Compound  Space group  System  Method  Incompressibility [GPa]  measured
Rh  -  -  DFT-PBE  259  bulk modulus 270.4 GPa (measurement temperature between 1 and 300 K)
tetragonal Ba2AlTaO6  No. 123  -  SevenNet-0+D3(BJ) (machine-learned potential)  155  -
half-Heusler ScNiSb  -  -  DFT-PBEsol  113  -
rhombohedral InP  No. 166  -  PBE+D3  56  InP (F-43m): bulk modulus 71 GPa (from measured elastic constants)
rhombohedral Ge9C  No. 160  -  DFT-PBE  66  -
rhombohedral TiSn3S8  No. 166  -  SevenNet-l3i5 (machine-learned potential)  38  -
L10 FeNi  -  -  MEAM (force field)  180  -
rhombohedral AlIn3PSb3  No. 160  at the lattice parameters of AlIn3AsSb3  DFT-PBEsol  43  -